{"formula": "TiPdSi", "sg": "P4/nmm", "xc": "MACE-MPA-0 (machine-learned potential)", "volume [Å³/atom]": 15.6}
{"formula": "spinel zinc thioaluminate", "xc": "DFT-LDA", "volume [Å³/atom]": 17.3, "observed": "volume 17.88 Å³/atom (diffraction)"}